When NbZn3 in I4/mmm is calculated with r²SCAN, the cell volume per atom is 15.2 Å³ per atom. Experiment gives NbZn3 (Pm-3m) a volume of 15.22 Å³/atom (diffraction).
When orthorhombic ZnGaAlO4 in Cmcm, orthorhombic is calculated with r²SCAN, the cell volume per atom is 10.2 Å³ per atom.
We ran r²SCAN+rVV10 on monoclinic AgAuTeSe3 in P2_1/m, monoclinic and found that its cell volume per atom is 24.4 Å³ per atom.
When orthorhombic GdCoSi in Pnma, orthorhombic is calculated with r²SCAN, the cell volume per atom is 16.9 Å³ per atom.
When rhombohedral Sr2Zr7O16 in R-3, rhombohedral is calculated with r²SCANh, the cell volume per atom is 12.7 Å³ per atom.
We ran r²SCAN on tetragonal Fe2Pt in I4_1/amd, tetragonal and found that its cell volume per atom is 13.4 Å³ per atom.
When monoclinic CaLaGa3OS6 in P2_1, monoclinic is calculated with r²SCAN, the cell volume per atom is 22.0 Å³ per atom.
When trigonal SbTe in P-3m1, trigonal is calculated with vdW-DF3-opt2, the cell volume per atom is 32.2 Å³ per atom.
When Cu2HgIn2S5 in Cm is calculated with r²SCANh, the cell volume per atom is 22.1 Å³ per atom.
When NbO(PO4) in P4/n is calculated with r²SCAN, the cell volume per atom is 12.1 Å³ per atom. Experiment gives it a volume of 11.97 Å³/atom (diffraction).
When monoclinic Gd12Ta3VO28 in C2/m, monoclinic is calculated with r²SCAN, the cell volume per atom is 13.4 Å³ per atom.
We ran r²SCAN+rVV10 on tetragonal Nd2Ti2O5Se2 in I4/mmm, tetragonal and found that its cell volume per atom is 16.4 Å³ per atom.
When triclinic Ba7La16Cu4Pt4VO40 in P1, triclinic is calculated with HSE, the cell volume per atom is 15.5 Å³ per atom.
When tetragonal MnPt5Sb in P4/mmm, tetragonal is calculated with r²SCAN, the cell volume per atom is 16.9 Å³ per atom.
When triclinic Sc17RuMo3O36 in P1, triclinic is calculated with r²SCAN, the cell volume per atom is 11.3 Å³ per atom.
When orthorhombic LiNdSn2O6 in Pmc2_1, orthorhombic is calculated with r²SCAN, the cell volume per atom is 12.3 Å³ per atom.
When hexagonal LiPdSb in P6_3/mmc, hexagonal is calculated with GGA-PBEsol, the cell volume per atom is 17.4 Å³ per atom.
When hexagonal SrLaPt2P2 in P6_3/mmc, hexagonal is calculated with r²SCAN, the cell volume per atom is 21.6 Å³ per atom.
When orthorhombic LaTa2N4 in Pnma, orthorhombic is calculated with r²SCAN, the cell volume per atom is 12.5 Å³ per atom.
When PtTe7Se32 in P1 is calculated with r²SCAN+rVV10, the cell volume per atom is 30.6 Å³ per atom.
We ran HSE on monoclinic ordered MgGeAs0.5P1.5 in C2, monoclinic and found that its cell volume per atom is 22.7 Å³ per atom.
When monoclinic K2SnSe2 in P2_1/c, monoclinic is calculated with r²SCAN+rVV10, the cell volume per atom is 33.8 Å³ per atom.
We ran r²SCAN on tetragonal SrRh2SnSb in P4/nmm, tetragonal and found that its cell volume per atom is 22.0 Å³ per atom.
We ran r²SCAN on In3SbS2 in Immm and found that its cell volume per atom is 24.5 Å³ per atom.
When monoclinic Bi8In3Nb4AsO28 in P2/m, monoclinic is calculated with HSE, the cell volume per atom is 13.8 Å³ per atom.
We ran r²SCAN on monoclinic ScMoO2 in P2/c, monoclinic and found that its cell volume per atom is 13.3 Å³ per atom.
We ran r²SCANh on rhombohedral CaHfN2 in R-3m, rhombohedral and found that its cell volume per atom is 13.0 Å³ per atom.
We ran r²SCAN on cubic AgPd5Se8 in F-43m, cubic and found that its cell volume per atom is 21.6 Å³ per atom.
When tetragonal BeCdGe2P4 in I-4, tetragonal is calculated with HSE, the cell volume per atom is 19.9 Å³ per atom.
When tetragonal Pd6PtZn2 in P4_2/mnm, tetragonal is calculated with r²SCAN, the cell volume per atom is 14.6 Å³ per atom.
We ran r²SCAN+rVV10 on tetragonal La4Bi3Te in I4/mmm, tetragonal and found that its cell volume per atom is 35.7 Å³ per atom.
We ran r²SCAN+U+rVV10 on Mg2Sc2Ti2O9 in P-3c1 and found that its cell volume per atom is 10.7 Å³ per atom.